Q: What does WC give for Ca2Zn2SiGa [P-6m2, #187]?
A: The density of electronic states g(E) within roughly 0.2 eV on either side of the Fermi level is 0.442 states/eV per atom.

Experiment gives Cu2ZnSnSe4 (I-4) a highest zone-centre phonon of 236 cm⁻¹ (powder, Raman).
Q: What does DFT-PBEsol give for kesterite Cu2ZnSnSe4 (remark: without LO-TO splitting)?
A: The top zone-centre optical mode is 222 cm-1.

Q: What does DFT-HSE06 give for Li2CuP [F-43m, #216] (constrained to the Li2CuAs lattice)?
A: The computed lowest direct band-gap energy E_dir is 1.818 eV.

Q: What does rVV10 give for Mo3S3Se2Te [Cm, #8] (-1.5% (001) biaxial strain)?
A: The strain energy Es is 6.060 meV/atom and the half-trace of the in-plane stress tensor (compression negative) is -3.171 GPa.

In the lab, Mg0.25Zn0.75O (alloy, wurtzite, P63mc) shows a band gap of 3.8 eV (film, 300 K, optical absorption).
Q: What does mBEEF give for MgZn3O4 [P3m1, #156]?
A: The computed band-gap energy is 1.90 eV.

Task: estimate the HISS result for SnPbGe2Si8 [P1, #1].
Answer: computed band-gap energy 0.92 eV

Q: What does RPA@r²SCAN give for Ba2H3Br [P-3m1, #164]?
A: The ΔEf is -1.17 eV atom⁻¹.

Task: estimate the DFT-HSE06 result for NiAu2Zn [P4mm].
Answer: density of electronic states g(E) within roughly 0.2 eV on either side of the Fermi level 0.286 states/eV per atom and mean Fermi velocity ⟨vF⟩ 8.814 10⁵ m/s